Formula; Space group; Case; Theory; Remark; Vacuum work function [eV]; experimental value
N2 Nb1 V1(11-20) surface; P3m1, trigonal; 6.2 Å film; WC; -; 4.05; -
Al2 Cu3(100) surface; C2/m, monoclinic; 7.1 Å film; PBE; -; 4.40; -
WC-type niobium(III) nitride(11-20) surface; -; 10.3 Å film; r²SCAN; -; 4.11; NbN (phase not stated): work function 3.92 eV
CrNbC2; P-6m2; (11-20) surface, 8.7 Å film; r²SCAN; doubtful; 3.77; -
epsilon-FeSi-type nickel monosilicide(110) surface; -; 9.5 Å film; PBEsol; -; 4.78; NiSi (Pnma): work function 4.82 eV
rhombohedral elemental bismuth(0001) surface; R-3m, rhombohedral; 11.6 Å film; r²SCAN; doubtful; 4.19; Bi (R-3m): work function 4.23 eV (photoelectric)
C2 Ta1 V1(110) surface; P4/mmm, tetragonal; 4.3 Å film; PBE; -; 3.57; -
body-centered cubic elemental potassium(111) surface; -; 21.2 Å film; PBEsol; -; 2.21; K (Im-3m): work function 2.3 eV
GeP (germanium monophosphide); -; Se at the P position (Se_P) (site 1 of 3) in a sheet, 1 in 18; PBE; doubtful; 4.13; -
Al3 Ni2 Pt1(010) surface; Cmmm, orthorhombic; 6.2 Å film; PBEsol; -; 4.75; -
Ga1 P6 Sb1(11-20) surface; R3m, rhombohedral; 10.9 Å film; PBEsol; -; 4.71; -
S4 Ta1 Zr1; P2/m, monoclinic; two-dimensional (2D) nanosheet, 1 layer; PBE; -; 5.25; -
Nb1 W1(100) surface; Cmmm, orthorhombic; 11.2 Å film; PBE; -; 3.81; -
Sn2PtS4Se2; -; Sb substituting for Se in a sheet, 1 in 6; RPBE; doubtful; 5.65; -
HfTiN2; Pmmn; (010) surface, 8.8 Å film; rev-vdW-DF2; -; 2.72; -
Bi2 O1 Sr4(100) surface; I4/mmm, tetragonal; 7.6 Å film; PBEsol; -; 2.38; -
B2 Co1 Ni1(010) surface; Amm2, orthorhombic; 8.6 Å film; PBE; -; 4.88; -
CuInAl; Fmmm; (110) surface, 6.6 Å film; PBE; -; 4.00; -
Hf1 N2 Zr1(101) surface; I4_1/amd, tetragonal; 8.1 Å film; PBEsol; -; 2.68; -
rock-salt tantalum(IV) carbide(110) surface; -; 4.7 Å film; PBEsol; -; 4.27; TaC (Fm-3m): work function 3.8 eV
α-moly disilicide(001) surface; I4/mmm, tetragonal; 15.6 Å film; LDA; -; 4.61; MoSi2 (I4/mmm): work function 4.5 eV (approximate mid-value of reported values)
B1 Be1 Zr1; -; (11-20)-oriented slab, about 8 Å thick (on the ordered crystal's own axes), with Ti for the outermost Be; LDA; -; 3.80; -
Mo1 N2 Ti3(100) surface; Imm2, orthorhombic; 6.3 Å film; PBE; -; 3.62; -
Ni2 S2 Tl1(100) surface; I4/mmm, tetragonal; 3.7 Å film; r²SCAN; -; 4.71; -